HgCu2Bi (space group Pmmn) by PBEsol => density of states within about 0.2 eV of the Fermi level 0.342 states/eV per atom
AgCu2InS4 (space group I-42m) by r2SCAN => volume 20.5 Å³/atom
CCa2N2O (space group R-3m) by MACE-MPA-0 (machine-learned potential) => energy of formation -1.62 eV/atom
wurtzite AlP (space group P63mc), +1% biaxial strain in the (0001) plane by PBEsol => volume 20.7 Å³/atom
Ag2AsLiSe3Te (space group P1) by HISS+SOC => mean electron mass 0.20 m_e
Ge2HfPt (space group P4/nmm) by PBEsol => elastic constant C33 217.1 GPa, elastic constant C44 79.51 GPa, Poisson's ratio (Hill average) 0.297, longitudinal speed of sound in a polycrystal 4.301 km/s, transverse speed of sound in a polycrystal 2.311 km/s, elastic Debye temperature 300.5 K
CaZnO2 (space group Cmcm) by rev-vdW-DF2 => hole mass (harmonic mean over directions) 1.123 m_e
Ga2Ge3InLa3Y3 (space group C2), +3% biaxial strain in the (001) plane by LDA => density of states within about 0.4 eV of the Fermi level 0.760 states/eV per atom, energy relative to the unstrained cell 20.39 meV/atom, mean in-plane stress, positive in tension 4.106 GPa
I4MgV (space group R-3m), +3.6% uniaxial strain along [11-20] by LDA (VWN) => largest spin moment on one atom 2.704 μB
CoAuP (space group P4/nmm) by LDA (VWN) => density of states within about 0.2 eV of the Fermi level 0.809 states/eV per atom
Pb3Ge2Si (space group Imm2), on the lattice of Sn3Ge2Si by PBEsol => calculated band gap 0.00 eV
bcc potassium, +1% biaxial strain in the (001) plane by AM05 => volume 74.5 Å³/atom; vs experiment: unstrained K (Im-3m): volume 71.77 Å³/atom (66 K, diffraction)
Ag2S2SiTe2Zn (space group C2) by B3LYP => bulk modulus 41 GPa
Ca2TiO4 (space group Pbam) by PBEsol => transverse speed of sound in a polycrystal 4.496 km/s, elastic Debye temperature 652.3 K
GaTeS (space group Cmcm), at 4.5 GPa by MACE-MPA-0 (machine-learned potential) => lowest optical phonon at the zone centre (negative if imaginary) -126.8 cm⁻¹
KO4TaTl2 (space group Cm), -1.5% biaxial strain in the (001) plane by PBEsol => energy relative to the unstrained cell 1.544 meV/atom, mean in-plane stress, positive in tension -0.804 GPa
Cs2TlTaSe4 (space group I-42m) by PBEsol => mean electron mass 0.93 m_e
ordered Cd0.5Hg0.25Zn0.25Te (space group P3m1) by HSE06 => volume 33.8 Å³/atom
Zr2TiHfO8 (space group Imm2) by PBEsol0 => calculated band gap 4.91 eV
CHf3N3Zr (space group P3m1) by HSE06 => calculated band gap 0.00 eV
Sn3Si3Ge2 (space group Cm) by SOGGA11 => calculated band gap 0.00 eV
ReTi2V9 (space group Cmmm), +3% biaxial strain in the (010) plane by r2SCAN => lattice constant a 4.379 Å, lattice constant b 12.49 Å, lattice constant c 6.216 Å, density 7.232 g/cm³, mean distance to the nearest neighbour 2.538 Å, shortest distance from V to its first shell of neighbours 2.469 Å
Y3SnSb4 (space group Pm-3m) by r2SCAN => energy of formation -0.99 eV/atom
SrRuZn (space group P-6m2) by HSE06 => elastic Debye temperature 243.9 K